Simulation summary

triclinic C20H10N4Se2 (space group No. 2)
functional: HSE06+D3(BJ)
remark: doubtful: it includes the strain energy of another functional's geometry
E_form: 0.13 eV atom⁻¹

tetragonal WSi (space group No. 129)
functional: r2SCAN
Debye temperature derived from elastic moduli: 511.1 K

cubic MoMnFeZn (space group No. 216)
functional: TM
density of states N(E) averaged over approximately E_F ± 0.2 eV: 0.891 states/eV per atom
avg. Fermi velocity v_F: 1.733 10⁵ m/s
spin polarization ratio near the Fermi energy: -86.02 %
largest local spin magnetic moment μ_spin: 0.963 μB

titanium(IV) oxide(B) (space group No. 12), -0.5% uniaxial strain along [100]
functional: GFN1-xTB (tight binding)
mean atomic volume: 10.5 Å³ per atom
lab value: unstrained TiO2 (P42/mnm): volume = 10.40 Å³/atom (diffraction)

2H-silver aluminium oxide, +1.2% biaxial strain in the (11-20) plane
functional: HSE06
mean atomic volume: 11.2 Å³ per atom
lab value: unstrained AgAlO2 (P63/mmc): volume = 11.09 Å³/atom (diffraction)

monoclinic VNi2Te6 (space group No. 12)
functional: vdW-DF2
remark: doubtful: it includes the strain energy of another functional's geometry
E_form: -0.02 eV atom⁻¹

tetragonal In4BiTe3 (space group No. 139)
functional: HSE06
calculated band gap E_g: 0.00 eV

hexagonal LaTlSeTe (space group No. 187)
functional: HSE06
C33: 52.00 GPa
C44: 16.68 GPa
VRH Poisson's ratio: 0.280
polycrystalline longitudinal elastic wave velocity v_l: 2.913 km s⁻¹
transverse wave speed c_T in a polycrystalline solid: 1.609 km s⁻¹
Debye temperature derived from elastic moduli: 162.9 K

PbAuF5 (space group P-1)
functional: PBE0+SOC
lowest zone-centre optic mode frequency (negative when imaginary): -61.68 cm⁻¹

triclinic C10H10Cl2HgN6O2 (space group No. 2), at 1.5 GPa
functional: HSE06+D3(BJ)
calculated band gap E_g: 3.44 eV

CaMnPH (space group P63mc), on the lattice of CaCdPH
functional: WC
net magnetization: 1.19 Bohr magnetons per atom

γ-magnesium dihydride (space group No. 60), +1.6% uniaxial strain along [010]
functional: r2SCAN+D4
mean atomic volume: 9.8 Å³ per atom
lab value: unstrained MgH2 (P42/mnm): volume = 10.27 Å³/atom (diffraction)